Computed values

Compound  Space group  System  experiment  Functional  Remark  Result
Ba3Al2Si2  Immm  -  -  DFT (PBEsol)  -  formation energy per atom -0.4 eV atom⁻¹
GaAlN2  P3m1  P3m1 order with 50% unlike pairs  -  DFT (PBE)  -  energy difference ΔE with respect to the P3m1 arrangement having 33% dissimilar-atom pairs 0.768 meV per atom
In4Au3P7  R3m  -  -  MS2  -  DOS within ~0.4 eV of EF 0.423 states/eV per atom
GeSi2C3  P63mc  -2.4% biaxial strain in the (11-20) plane, other dimensions held  -  GFN1-xTB (tight binding)  -  hole effective mass (harmonic mean over directions) 1.282 m₀; strain energy per atom 20.85 meV per atom; average in-plane stress (tensile positive) -12.59 GPa
IrNiSi  F-43m  -  -  r2SCAN meta-GGA  -  atomic volume 14 Å³/atom
GdRu3Si2  P6/mmm  -  -  MACE-MPA-0 (machine-learned potential)  -  formation energy per atom -0.7 eV atom⁻¹
Zr4Se3S  Pm-3m  -  -  PET-OMat-S (machine-learned potential)  -  formation energy per atom -1.1 eV atom⁻¹
InBN2  P3m1  -  -  DFT (PBEsol)  -  calculated lowest direct band-gap energy E_dir 0.374 eV
HfTa2C3  C2/m  -  -  r2SCAN meta-GGA  -  DOS within ~0.4 eV of EF 0.279 states/eV per atom
PtLiSi  F-43m  +1% biaxial strain in the (001) plane  -  AM05  without LO-TO splitting  maximum zone-center phonon frequency (no LO-TO splitting) 437 cm^-1
Au2O2Se  I4/mmm  -  -  DFT (PBEsol)  doubtful  DOS within ~0.2 eV of EF 0.808 states/eV per atom
MgLa2TiO6  P4/mmm  on the lattice of MgLa2SiO6  -  r2SCAN meta-GGA  -  calculated lowest direct band-gap energy E_dir 2.147 eV
K2NiF6  Fm-3m  -  -  DFT (PBE)  -  polycrystalline shear modulus in the Voigt-Reuss-Hill approximation 9.99 GPa; Hill-averaged Young's modulus 25.68 GPa; elastic constant C11 32.87 GPa; elastic constant C12 13.39 GPa; elastic constant C44 10.17 GPa
Li4SnSiP4  Amm2  -  -  DFT (PBEsol)  -  atomic volume 18 Å³/atom
BaFCl  F-43m  -  -  HSE06@PBE  -  calculated electronic band gap 7.9 eV
FeCoNi2  R-3m  -1.5% biaxial strain in the (0001) plane, other dimensions held  -  SevenNet-l3i5 (machine-learned potential)  -  strain energy per atom 5.210 meV per atom; average in-plane stress (tensile positive) -5.478 GPa
SnSi3C2Ge2  Pmm2  +2% biaxial strain in the (001) plane  -  MACE-MPA-0 (machine-learned potential)  doubtful: it relaxed to a cell whose proportions differ from the given one's by over 8%  strain energy per atom 4.224 meV per atom; average in-plane stress (tensile positive) 2.013 GPa
Rb4SnS4  P-43m  -  Rb4SnS4 (P-43n): volume = 33.81 Å³/atom (294 K, diffraction)  DFT-LDA  -  atomic volume 31 Å³/atom
CuSnF6  R-3  +2% uniaxial strain along [0001]  unstrained CuSnF6 (R-3): volume = 13.12 Å³/atom (diffraction)  PET-OMat-S (machine-learned potential)  -  atomic volume 14 Å³/atom
CsCeO2  P4/mmm  +2% uniaxial strain along [001]  -  DFT-LDA  -  lattice parameter a 4.370 Å; unit-cell edge length c 4.521 Å; mass per unit volume 5.866 g cm⁻³; average nearest-neighbor distance 2.425 Å; shortest center-to-vertex distance in the Ce coordination polyhedron 2.185 Å; maximum distance from Ce to its first-shell neighbors 2.185 Å
InAlSb2  P3m1  +1.5% uniaxial strain along [11-20]  -  HSE06@PBE  -  calculated electronic band gap 0.9 eV
Ti2Hf3Nb2C7  Imm2  at 20 GPa  -  DFT (PBEsol)  -  DOS within ~0.4 eV of EF 0.235 states/eV per atom
MgCdZn2S4  P3m1  +1.5% uniaxial strain along [11-20]  -  DFT (PBE)  -  electron effective mass m* 0.17 m₀
Ti7V  P-6m2  +2% biaxial strain in the (0001) plane, other dimensions held  -  MEAM (force field)  -  strain energy per atom 10.45 meV per atom; average in-plane stress (tensile positive) 4.702 GPa